Calculated properties

fcc palladium
functional: DFT-PBEsol
volume: 14.6 Å³/atom
lab value: volume = 14.71 Å³/atom (diffraction)

Sr2TeBr2 (space group R-3m)
functional: SCAN+rVV10
volume: 36.9 Å³/atom

Hf2Zr4MnSn2 (space group Amm2)
functional: DFT-PBEsol
volume: 20.6 Å³/atom

Ca2TeF2 (space group P-3m1), under biaxial strain of -1% in the (11-20) plane
functional: r²SCAN+SOC
volume: 20.6 Å³/atom

Ti2ZrSrO7 (space group C2)
functional: rigid-ion Morse (force field)
volume: 14.9 Å³/atom

LaCaN (space group P4/nmm)
functional: SevenNet-0 (machine-learned potential)
remark: doubtful: it relaxed to a cell whose proportions differ from the given one's by over 8%
volume: 30.7 Å³/atom

Al5CuAg2 (space group Cmmm), under biaxial strain of -0.75% in the (010) plane
functional: DFT-r2SCAN
volume: 15.5 Å³/atom

IrSi4O10 (space group P4/ncc)
functional: HSE06+D3
volume: 14.1 Å³/atom